Computed values

## CaPbZr2O6 (Amm2)
DFT (PBEsol) results
V/N: 13.8 A^3/atom

## AlSb (F-43m), on the lattice of GaSb
DFT (PBEsol) results
Voigt–Reuss–Hill shear modulus: 28.72 GPa
Young's modulus E in the Hill approximation: 74.44 GPa
C11: 86.88 GPa
C12: 47.65 GPa
C44: 37.10 GPa
experiment: unstrained AlSb (F-43m): shear modulus = 31.9 GPa, Young's modulus = 83 GPa (polycrystal, 298 K); unstrained AlSb (sphalerite, F-43m): C11 = 89.39 GPa (300 K, ultrasonic wave propagation); unstrained AlSb (zinc blende, F-43m): C44 = 40.76 GPa (300 K); unstrained AlSb (zincblende, F-43m): C12 = 44.25 GPa (300 K)

## trigonal HfGe2SiO8 (P3, No. 143)
DFT (PBEsol) results
remark: doubtful
mh* (harmonic average over directions): 2.761 m_e

## tetragonal Fe5Co3Pt2 (P4/mmm, No. 123)
DFT (PBE) results
net spin moment: 1.91 μB/atom

## hexagonal TaAs (P63/mmc, No. 194)
MACE-MPA-0 (machine-learned potential) results
bulk modulus: 226 GPa

## tetragonal NiCu2Li (P4/mmm, No. 123)
PET-OMat-S (machine-learned potential) results
formation energy from the elements: -0.03 eV/atom

## Sb2Mn2O7 (Fd-3m)
r²SCAN+rVV10 results
remark: not the ground state
CBM effective mass: 2.42 m_e

## AlB5As6 (Amm2), at 0.5 GPa
GFN1-xTB (tight binding) results
V/N: 17.1 A^3/atom

## tetrataenite (NiFe), +1% equibiaxial strain in (001)
DFT (PBE) results
lattice strain perpendicular to the (001) planes: -0.977 %

## ZnSiO3 (Ibam)
r2SCAN meta-GGA results
calculated min. direct gap: 4.133 eV

## L12 NiAu3
DFT (PBEsol) results
formation energy from the elements: 0.07 eV/atom

## Ga4Te2SeS (P3m1)
HSE06@PBE results
calculated min. direct gap: 0.899 eV

## cubic Mg3Cu3As4 (P-43m, No. 215)
MACE-MPA-0 (machine-learned potential) results
lowest zone-center optical phonon frequency (negative if imaginary): 52.30 cm⁻¹

## GdYN2 (P4/mmm)
WC results
electronic DOS in a window of about ±0.2 eV centered on the Fermi energy: 0.034 states/eV per atom
spin polarization near the Fermi level: 65.24 %
largest local spin magnetic moment μ_spin: 7.054 μ_B

## cubic Rb2PdAgF6 (Fm-3m, No. 225), using the K2PdAgF6 cell parameters
DFT (PBEsol) results
electronic DOS in a window of about ±0.2 eV centered on the Fermi energy: 0.368 states/eV per atom

## orthorhombic SrPbZr2O6 (Pmm2, No. 25), pressurized to 7.5 GPa
DFT (PBE) results
V/N: 14.1 A^3/atom

## cubic Sr2PbZrO6 (Fm-3m, No. 225)
MACE-MPA-0 (machine-learned potential) results
bulk modulus: 138 GPa

## orthorhombic RbAuSe (Cmcm, No. 63), under biaxial strain of +4.5% in the (001) plane, other dimensions fixed
DFT (PBEsol) results
⟨dNN⟩: 2.787 Å
smallest first-neighbour distance of rubidium: 3.512 Å
longest Rb–X distance (X = first-shell neighbor): 4.268 Å

## rhombohedral Mn2NiCdSb2 (R3m, No. 160)
DFT (PBEsol) results
net spin moment: 1.24 μB/atom

## WS3 (Imma)
DFT (PBEsol) results
longest W–X distance (X = first-shell neighbor): 2.353 Å

## rhombohedral InGa6As7 (R3m, No. 160), -0.8% equibiaxial strain in (11-20)
DFT (PBEsol) results
lattice parameter c: 68.94 Å
density: 5.409 g cm⁻³
⟨dNN⟩: 2.447 Å
smallest first-neighbour distance of arsenic: 2.425 Å
longest As–X distance (X = first-shell neighbor): 2.611 Å
lattice strain perpendicular to the (11-20) planes: 0.456 %

## Ga3Al5N3As5 (Cm), +1.5% biaxial strain in the (100) plane, other dimensions held
DFT (PBEsol) results
⟨dNN⟩: 2.162 Å
smallest first-neighbour distance of gallium: 1.943 Å
longest Ga–X distance (X = first-shell neighbor): 2.656 Å

## orthorhombic Co2FeAl (Cmmm, No. 65)
MACE-MPA-0 (machine-learned potential) results
structural energy difference relative to the Cmcm form: 13.14 meV/atom

## tetragonal Li3Cr2Zn3 (P4mm, No. 99)
DFT (PBE) results
cell length a: 3.998 Å
lattice parameter c: 7.915 Å
density: 4.214 g cm⁻³
⟨dNN⟩: 2.733 Å
smallest first-neighbour distance of zinc: 2.688 Å
longest Zn–X distance (X = first-shell neighbor): 2.828 Å

## orthorhombic Mg6CuSn (Amm2, No. 38), +2% equibiaxial strain in (001)
DFT (PBE) results
electronic DOS in a window of about ±0.2 eV centered on the Fermi energy: 0.400 states/eV per atom
average in-plane stress (σxx + σyy)/2 (tensile > 0): 1.145 GPa

## TaInPCl, free-standing 2D crystal, -1.5% equibiaxial in-plane strain
DFT-LDA results
remark: doubtful
work function Φ: 4.32 eV

## WSnS3Se (P3m1)
PBE+D3(BJ) results
density: 6.565 g cm⁻³
⟨dNN⟩: 2.524 Å
cell length a: 3.398 Å
lattice parameter c: 12.08 Å
avg. NN distance at the Sn site (6 neighbors): 2.557 Å

## monoclinic In3GaAlP5 (Cm, No. 8)
DFT (PBE) results
V/N: 24.0 A^3/atom

## trigonal Y2InN3 (P-3m1, No. 164)
HSEsol results
calculated bandgap energy: 2.28 eV

## tetragonal Tm5Ni2Bi (I4/mcm, No. 140)
DFT (PBE) results
cell length a: 7.560 Å
lattice parameter c: 13.46 Å

## monoclinic Mo2Ni3Ag3 (Pm, No. 6)
PET-OMat-S (machine-learned potential) results
formation energy from the elements: 0.40 eV/atom

## trigonal ordered NbS0.5Se1.5 (P3m1, No. 156)
optB88-vdW results
electronic DOS in a window of about ±0.2 eV centered on the Fermi energy: 0.956 states/eV per atom